## Al5GaP6 (space group P31m)
WC results
calculated bandgap: 1.60 eV

## Br4K2Pd (space group P4/mmm)
HSE06 results
calculated bandgap: 2.62 eV
experimental value: optical gap 1.82 eV (single crystal, 8 K, optical absorption)